Computed values

According to GGA-PBEsol, a (110) slab of tetragonal MnSi₂ (space group I4/mmm) has an E_vac − E_F of 4.58 eV.

At the r²SCAN level, a (011̄4) slab of rhombohedral V₅B₁₂ (space group R3̄m) shows an E_vac − E_F of 4.91 eV.

According to r²SCAN, a (071) slab of orthorhombic Cr₅B₄ (space group Immm) has an E_vac − E_F of 4.97 eV.

At the r²SCAN level, a (0001) slab of rhombohedral Ni₃Al₅S (space group R3̄m) (no spin) shows an E_vac − E_F of 6.81 eV.

As measured, Tm (P63/mmc) has a work function of 3.1 eV (polycrystal, experimental value quoted from Rare Earth Metals and Alloys). According to r²SCAN, a (331) slab of face-centered cubic Tm has an E_vac − E_F of 3.15 eV.

At the r²SCAN level, a (010) slab of orthorhombic ScHf₂N (space group C222₁) shows an E_vac − E_F of 3.30 eV.

According to r²SCAN, a (111) slab of triclinic Nb₆O (space group P1̄) has an E_vac − E_F of 3.45 eV.

According to r²SCAN, a (0001) slab of rhombohedral Ta₃Ge₂C₂ (space group R3̄m) has an E_vac − E_F of 5.56 eV.

At the r²SCAN level, a (001) slab of orthorhombic TaPt₂ (space group Cmcm) shows an E_vac − E_F of 4.92 eV.

At the r²SCAN level, a (101) slab of tetragonal ZrHg₂ (space group P4/mmm) shows an E_vac − E_F of 3.60 eV.

When Hg (solid, R-3m) is measured, the work function is 4.43 eV (polycrystal, 173 K). At the r2SCAN+rVV10 level, the (11-20) surface of α-Hg (space group R-3m) shows an E_vac − E_F of 4.40 eV.

According to r²SCAN, a (112̄6) slab of rhombohedral CaAl₃ (space group R3̄m) has an E_vac − E_F of 3.58 eV.

According to r²SCAN, a (141) slab of orthorhombic TaNb₂B₄ (space group Immm) has an E_vac − E_F of 3.84 eV.

According to r²SCAN, a (001) slab of tetragonal Ir₂Ga₂Sn (space group P4̄c2) has an E_vac − E_F of 4.52 eV.

According to r²SCAN, a (211) slab of Heusler Co₂FeGe (space group Fm3̄m) has an E_vac − E_F of 4.28 eV.

At the r²SCAN level, a (110) slab of orthorhombic MgFeGe₂ (space group Pbam) shows an E_vac − E_F of 4.03 eV.

At the r²SCAN level, a (111) slab of tetragonal Zr₂O₃ (space group P4̄m2) shows an E_vac − E_F of 1.60 eV.

According to r²SCAN, the (041) surface of NdOsB4 (space group Pbam) has an E_vac − E_F of 3.99 eV.

According to r²SCAN, the (21-31) surface of Lu2OsAl3 (space group R-3m) has an E_vac − E_F of 3.57 eV.

At the r²SCAN level, the (311) surface of Lu2RuAl (space group Fm-3m) shows an E_vac − E_F of 3.29 eV.

At the r²SCAN level, a (110) slab of L12 Ni₃Si (no spin) shows an E_vac − E_F of 4.78 eV.

According to r²SCAN, a (202̄1) slab of hexagonal BaPt₅ (space group P6/mmm) has an E_vac − E_F of 4.01 eV.

According to r²SCAN, a (100) slab of monoclinic MnOs₂ (space group P2/m) has an E_vac − E_F of 4.63 eV.

At the r2SCAN+rVV10 level, the (111) surface of D022 VAl3 (space group I4/mmm) shows an E_vac − E_F of 4.31 eV.

At the r²SCAN level, a (0001) slab of rhombohedral Ru₅Pd₂ (space group R3̄m) shows an E_vac − E_F of 5.00 eV.

At the r²SCAN level, the (10-1) surface of Ti2NbC2 (space group C2/c) shows an E_vac − E_F of 3.84 eV.

At the r²SCAN level, a (100) slab of tetragonal HfGa₂Al (space group I4/mmm) shows an E_vac − E_F of 4.13 eV.

According to r²SCAN, a (100) slab of tetragonal Nb₄FeGa (space group P4/mcc) has an E_vac − E_F of 4.12 eV.

At the r²SCAN level, a (001) slab of orthorhombic Sc₂ZrO₄ (space group Cmcm) shows an E_vac − E_F of 3.49 eV.

According to r²SCAN, a (111̄) slab of monoclinic Pd₅B₂ (space group C2/c) has an E_vac − E_F of 4.84 eV.

At the r²SCAN level, a (100) slab of monoclinic Sr₃NiCu₃ (space group C2/m) (no spin) shows an E_vac − E_F of 2.58 eV.

At the r²SCAN level, a (110) slab of fluorite-type PtAl₂ shows an E_vac − E_F of 4.58 eV.